Calculated properties

KLi₂SbS₄ [No. 121] by hybrid DFT (HSE06) → cell volume per atom 24.2 Å3/atom
Fe₂CoSn₃ [No. 65] by DFT-LDA → magnetization M 0.39 Bohr magnetons per atom
AgAlS₂ (silver aluminum disulfide) [No. 156], +0.5% biaxial strain in the (10-10) plane by DFT (PBEsol) → E(ε) − E(0) 0.462 meV per atom, half-trace of the in-plane stress tensor (compression negative) 0.886 GPa
Ag₂ZnSiS₄ [No. 82] by r2SCAN+SOC (remark: doubtful: it includes the strain energy of another functional's geometry) → ΔHf -0.63 eV/atom
CsBrF₆ (caesium hexafluorobromate) [No. 166] by DFT (r2SCAN) → calculated bandgap energy 4.13 eV
Li₂Ga [No. 63], +1% uniaxial strain along [010] by DFT (r2SCAN) → unit-cell parameter a 4.507 Å, length of lattice vector b 9.476 Å, lattice constant c 4.310 Å, D_calc 3.017 g/cm3, average nearest-neighbor distance 2.639 Å, minimum distance from Ga to its nearest neighbors 2.587 Å [expt.: Li2Ga (Cmcm): a = 4.562, b = 9.542, c = 4.364 Å (diffraction, on the paper's own axes)]
ordered CdSn₀.₅Si₀.₅N₂ [No. 82] by DFT-LDA → incompressibility 165 GPa
ScAlO₃ (scandium orthoaluminate) [No. 11] by DFT (r2SCAN) → ΔHf -3.56 eV/atom
NaIrF₆ [No. 166] by SevenNet-0 (machine-learned potential) (remark: without LO-TO splitting) → highest optical phonon frequency at Γ 627 cm⁻¹
Co₂AlRu₃Cu₂ [No. 107] by DFT (PBEsol) → cell volume per atom 12.2 Å3/atom
NbZnCu₄ [No. 216] by PET-OMat-S (machine-learned potential) → vL (polycrystal) 4.848 km/s, speed of sound (shear waves, polycrystal) 2.345 km/s, ΘD (elastic) 330.7 K
In₄AlP₄Bi [No. 44] by DFT-LDA → cell volume per atom 25.8 Å3/atom
Ba₂Zn [No. 38] by DFT (PBEsol) (remark: without LO-TO splitting) → highest optical phonon frequency at Γ 115 cm⁻¹
Sn4MgS5 [R-3m] by MACE-MPA-0 (machine-learned potential) → second-order elastic constant C44 35.41 GPa, Voigt-Reuss-Hill Poisson ratio ν_VRH 0.332, vL (polycrystal) 4.394 km/s, speed of sound (shear waves, polycrystal) 2.203 km/s, ΘD (elastic) 255.9 K
ZrTaGe₂Si₂ [No. 12] by PET-OMAD-S (machine-learned potential) → Voigt–Reuss–Hill shear modulus 61.35 GPa, Young's modulus (Voigt–Reuss–Hill average) 158.7 GPa, Voigt-Reuss-Hill Poisson ratio ν_VRH 0.294, vL (polycrystal) 5.092 km/s, speed of sound (shear waves, polycrystal) 2.752 km/s, ΘD (elastic) 361.5 K
Na₂LiBi [No. 194] by DFT (r2SCAN) → ΔHf -0.57 eV/atom
Nb₈Ag [No. 139], +1% biaxial strain in the (001) plane by DFT (r2SCAN) → out-of-plane strain normal to (001) -1.081 %
RbCrS₂ [No. 160], +1% biaxial strain in the (10-10) plane by PBEsol0 (remark: doubtful: the step to a band edge, which was taken from another method's bands, may not hold here) → calculated bandgap energy 3.04 eV
Hf2CO [P4/mmm] by DFT (PBEsol) → frequency of the lowest Γ-point optical mode (negative values denote imaginary frequencies) 135.1 cm⁻¹
ordered Mg₀.₅Cd₀.₂₅Zn₀.₂₅Se [No. 38] by r2SCAN+D3(BJ)-ATM (remark: doubtful: it includes the strain energy of another functional's geometry) → ΔHf -1.11 eV/atom
Ti4S2Se5Te [P3m1] by LDA (VWN) → calculated bandgap energy 0.00 eV
Ti5In [P-62m], +0.5% biaxial strain in the (0001) plane by DFT (r2SCAN) (remark: without LO-TO splitting) → highest optical phonon frequency at Γ 254 cm⁻¹
LaPdAl [No. 187] by DFT (r2SCAN) → D_calc 6.365 g/cm3, average nearest-neighbor distance 2.818 Å, unit-cell parameter a 4.464 Å, lattice constant c 4.117 Å, average Al-site bond length (3 nearest neighbors) 2.577 Å
Ag₂HgCl₂Br₂ [No. 5] by evGW@r2SCAN → calculated bandgap energy 3.59 eV